Computed values

## ilmenite-type nickel(II) titanate
r2SCAN+D3, with HSE06's ε∞ results
ε_s: 18.7
experimental value: static permittivity = 18 (ceramic)

## LiH (lithium hydride) [Fm-3m, cubic]
PBEsol results
ε_s: 14.2
experimental value: static permittivity = 12.9